compound & space group & system & functional & volume [Å³ per atom] & experiment \\
\hline
Rh4BiP3S4 & P1 & P1 order with 42% unlike pairs & DFT-PBEsol & 16 & - \\
BaBiPS$_4$ & #12 & - & DFT-r2SCAN & 26 & - \\
Cu$_2$ZnIn$_2$S$_5$ & #8 & - & MACE-MPA-0+D3(BJ) (machine-learned potential) & 21 & - \\
MgGa$_2$SiAs$_4$ & #42 & - & DFT-r2SCAN & 23 & - \\
r-boron nitride & #160 & at 4.5 GPa & optB88-vdW & 8 & BN (F-43m) at ambient pressure: volume 5.91 Å³/atom (diffraction) \\
Ti8C2N3 & C2/m & -0.75% biaxial strain in the (001) plane & DFT-PBEsol & 11 & - \\
Ti$_3$Cu$_4$ & #139 & - & DFT-r2SCAN & 14 & volume 13.86 Å³/atom (diffraction) \\
V3Mo4 & I4/mmm & -1.5% biaxial strain in the (110) plane & PET-OMAD-S (machine-learned potential) & 14 & - \\
KAuS$_2$ & #63 & - & DFT-HSE06 & 32 & - \\
Co$_3$Al$_2$Se$_6$ & #146 & - & DFT-HSE06 & 24 & - \\
MgTl$_2$HfTe$_4$ & #121 & - & PET-OMAD-S (machine-learned potential) & 32 & - \\
PbHg$_5$S$_4$Se$_2$ & #156 & - & PET-OMat-S (machine-learned potential) & 30 & - \\
Cs$_2$RbTl$_3$I$_6$ & #12 & -1.2% biaxial strain in the (001) plane & PET-OMat-S (machine-learned potential) & 51 & - \\
Pd$_2$Co$_3$Ni$_2$ & #160 & -3% biaxial strain in the (11-20) plane & MACE-MPA-0 (machine-learned potential) & 12 & - \\
anti-CdCl2-type yttrium hypocarbide & - & - & DFT-r2SCAN & 23 & volume 22.71 Å³/atom (diffraction) \\
ordered Zr$_{0.5}$Ti$_{0.5}$FeIrSi & #115 & - & DFT-r2SCAN & 14 & - \\
HgAl$_2$Po$_4$ & #82 & +3% biaxial strain in the (001) plane & DFT-HSE06 & 36 & - \\
PtPd$_2$Cu$_9$ & #123 & -2% uniaxial strain along [100] & EAM (force field) & 12 & - \\
W3MoS8 & Imm2 & -3% biaxial strain in the (010) plane & r²SCAN+D3(BJ) & 17 & - \\
SrIr$_2$P$_2$ & #139 & +1.5% uniaxial strain along [110] & DFT-PBEsol & 18 & - \\
C$_{32}$H$_{22}$Br$_2$O$_2$ & #2 & - & HSE06+D3(BJ) & 10 & volume 10.48 Å³/atom (153 K, diffraction) \\
ordered Fe$_3$Ga$_{0.5}$In$_{0.5}$ & #123 & - & DFT-PBEsol & 12 & - \\
MnNi$_2$In$_3$ & #123 & at 3 GPa & DFT-HSE06 & 16 & - \\
Ti$_3$Mo$_4$ & #139 & - & PET-MAD-S 1.6 (machine-learned potential) & 16 & - \\